Calculated properties

- Nb5Ge3 (space group I4/mcm): HSE06 hybrid DFT volume 16.6 Å³/atom
- alpha-NbO2: DFT (PBEsol) shear modulus (Hill average) 84.63 GPa, Young's modulus (Hill average) 226.2 GPa, elastic constant C11 372.4 GPa, elastic constant C12 112.1 GPa, elastic constant C13 181.8 GPa; vs lab value: shear modulus 97.7 GPa (tetragonal, 298 K, Hill average from single-crystal constants, ultrasonic pulse), C11 433 GPa (single crystal, 293 K), C12 93 GPa (single crystal, 293 K), C13 173 GPa (295 K, ultrasonic velocities)
- CaCoF6 (space group R-3m): PET-OMat-S (machine-learned potential) lowest optical phonon at the zone centre (negative if imaginary) -77.12 cm⁻¹
- Ni2CoGe (space group F-43m): SevenNet-0 (machine-learned potential) elastic constant C11 172.0 GPa, elastic constant C12 184.5 GPa, elastic constant C44 92.63 GPa
- Ti2V3Fe (space group R-3m): HSE06 hybrid DFT (remark: without LO-TO splitting) top optical phonon 410 cm-1
- VCrMoMn (space group P42/mmc): DFT (PBEsol) density 8.470 g/cm³, mean distance to the nearest neighbour 2.528 Å, lattice constant a 4.130 Å, lattice constant c 5.836 Å, mean distance from the Cr site to its 8 nearest neighbours 2.528 Å
- Zr2PtS6 (space group P-31m), +2% biaxial strain in the (0001) plane: PET-MAD-S 1.6+D3(BJ) (machine-learned potential) energy relative to the unstrained cell 6.970 meV/atom, mean in-plane stress, positive in tension 2.527 GPa
- Sr2PdI (space group P21/m): r2SCAN meta-GGA density of states within about 0.2 eV of the Fermi level 0.388 states/eV per atom